Simulation summary

When Sr4Sb2Se in I-42d, #122 is calculated with hybrid DFT (HSE06), the computed least direct gap is 1.74 eV.
In the lab, Li2BaGeS4 (I-42m) shows a band gap of 3.66 eV (powder). When Li2BaGeS4 in I-42m is calculated with hybrid DFT (HSE06), the computed least direct gap is 3.25 eV.
When BiScO3 (bismuth scandium oxide) in R3c, #161 is calculated with hybrid DFT (HSE06), the computed least direct gap is 4.36 eV and the computed band gap with spin-orbit coupling is 3.83 eV.
We ran r²SCANh on NaTaNb2O5F6 in C2/c, #15 and found that its computed least direct gap is 5.02 eV, its computed band gap with spin-orbit coupling is 4.65 eV, its density is 4.26 g/cm³ and its energy above competing phases is 38 meV/atom.
When β-CdTeO3 is calculated with hybrid DFT (HSE06), the computed least direct gap is 3.93 eV.
In experiments on AlN (F-43m), the smallest direct gap is 5.93 eV (film, spectroscopic ellipsometry). When AlN in P4332 is calculated with hybrid DFT (HSE06), the computed least direct gap is 1.58 eV.
When V(OH)F in R3m is calculated with hybrid DFT (HSE06), the computed least direct gap is 3.27 eV.
We ran hybrid DFT (HSE06) on Si3Se2S4 in Fdd2, #43 and found that its computed least direct gap is 3.53 eV and its computed band gap with spin-orbit coupling is 3.53 eV.